DFT results

## alpha-CdSO4 in Pmn21, (100) surface, 6.6 Å film
HSE06@PBE results
ionization potential (IP): 8.9 eV

## Cs2SnBr3I3 in Fmm2
PBE results
highest Gamma-point phonon wavenumber of the calculated cell: 186.0 cm^-1

## CsCdBr3 in P63/mmc
r²SCAN0 results
theoretical energy band gap: 5.3 eV
experiment: optical gap = 4.1 eV (experimental value quoted from earlier work)

## intermetallic Ti3TaAl8 in No. 44, neutral vacant Ti site (site 2 of 3), 24-atom cell
PBEsol results
mean radial displacement of the defect's first coordination shell (positive outward): -0.026 angstrom
largest host-atom relaxation distance: 0.075 angstrom

## BaSrSi4 in I-4m2
PBEsol results
a: 4.487 angstrom
lattice constant c: 13.90 angstrom
crystallographic density Dx: 4.003 g/cm^3
mean NN distance: 2.630 angstrom
smallest interatomic separation: 2.305 angstrom

## intermetallic Co3Pt2Ni3 in No. 47
PBEsol results
ΔHf: -0.1 eV/atom

## In2Ga2P3As in No. 160, neutral In-on-As antisite defect, 32-atom cell
r2SCAN results
mean radial displacement of the defect's first coordination shell (positive outward): 0.105 angstrom
largest host-atom relaxation distance: 0.226 angstrom

## Sn2S3Se in P3m1, neutral S interstitial, 36-atom cell, from the pure elements
r²SCAN+rVV10 results
remark: doubtful: it includes the strain energy of another functional's geometry
defect formation energy: 1.3 eV

## iron monoxide in No. 131, (101) slab, 7.3 Å film
SevenNet-l3i5 (machine-learned potential) results
remark: not the ground state
surface formation energy: 0.8 J/m^2

## NiAgCu2 in P21/m
PBEsol results
lowest q = 0 optical phonon frequency ν_opt (minus sign if imaginary): 70.77 cm^-1

## Mg2Cd2SeTe3 in No. 5
PBE+D3 results
theoretical largest Eg near the Fermi energy: 1.230 eV
theoretical gap between the highest occupied and lowest unoccupied levels: 1.230 eV

## Zr4S4Te3Se, two-dimensional structure
PBE results
remark: doubtful
workfunction: 4.9 eV